Calculations on rhombohedral BaTiO3 (R3m) (+1% strain applied along the [11-20] axis) with DFT-PBEsol yield a lowest optical phonon at the zone centre (negative if imaginary) of 81.47 cm⁻¹ and a lattice thermal conductivity across the c axis at 300 K of 5.367 W/(m K). When unstrained BaTiO3 (P4mm) is measured, the thermal conductivity is 5 W/(m K) (single crystal, in the basal plane, 300 K, steady state).
Calculations on orthorhombic ZnAsTe (Pmn21) (lattice parameters set to CoAsTe values) with DFT-r2SCAN yield a mean distance to the nearest neighbour of 2.374 Å and a mean distance from the Zn site to its 6 nearest neighbours of 2.501 Å.
Calculations on In7PAs5Sb (R3m) with DFT-PBEsol (remark: doubtful; metallic, and in good metals electrons carry most of the heat; the lattice part leaves out scattering by electrons, so may be too high) yield a lattice thermal conductivity along the c axis at 300 K of 8.375 W/(m K).
With GFN1-xTB (tight binding), we obtain for tetragonal In3Al2P5 (I-4m2) (biaxially strained by -1% in the (001) plane) an energy relative to the unstrained cell of 1.234 meV/atom and a mean in-plane stress, positive in tension of -0.807 GPa.
Calculations on trigonal IrAg2CuAl4 (P3m1) (+0.8% strain applied along the [11-20] axis) with PET-MAD-S 1.6 (machine-learned potential) yield an energy relative to the unstrained cell of 0.453 meV/atom and a uniaxial stress, positive in tension of 1.143 GPa.
Calculations on trigonal YGa4ScN6 (P3m1) (lattice parameters set to YGa4AlN6 values) with GW (G0W0 from PBE) yield a calculated smallest direct gap of 3.319 eV.
Calculations on rhombohedral LaFeO3 (R-3c) (-3% uniaxial strain along [0001], other dimensions held) with DFT-HSE06 yield a net moment of 1.00 μB/atom. In the lab, unstrained LaFeO3 (orthorhombic perovskite, Pnma) shows a saturation moment per atom of 0.0088 μB (single crystal, in a saturating field, weak ferromagnetic moment of canted antiferromagnet, bulk).
With RS-DDH, we obtain for tetragonal Al4AsSb3 (P-4m2) (-1% strain applied along the [100] axis) a calculated band gap of 1.34 eV.
Calculations on BaSrGa4O8 (P-31m) with r2SCAN+D4 (remark: doubtful) yield a hole mass (harmonic mean over directions) of 3.130 m_e.
Calculations on rhombohedral Cd5Se2Te3 (R3m) with DFT (LDA) yield a volume of 30.2 Å³/atom.
Calculations on orthorhombic Pt5Ga (Cmmm) with DFT-PBEsol yield an energy of formation of -0.29 eV/atom.
Calculations on orthorhombic Cu2SiS2Te (Imm2) with DFT (LDA) yield a mean electron mass of 0.27 m_e.
With DFT-HSE06, we obtain for tetragonal AgReO4 (I-4) a calculated band gap of 4.29 eV.
With DFT-PBEsol, we obtain for tetragonal FePdP (P4/nmm) an elastic Debye temperature of 382.9 K and a spin polarisation near the Fermi level of -56.84 %.
Calculations on SrGaSb (P3m1) with PET-OMat-S+D3(BJ) (machine-learned potential) yield an elastic constant C44 of 30.90 GPa, a Poisson's ratio (Hill average) of 0.308, a longitudinal speed of sound in a polycrystal of 3.435 km/s, a transverse speed of sound in a polycrystal of 1.808 km/s and an elastic Debye temperature of 196.6 K.
Calculations on hexagonal Y3AgAl5 (P-62m) with DFT-r2SCAN yield a volume of 21.0 Å³/atom.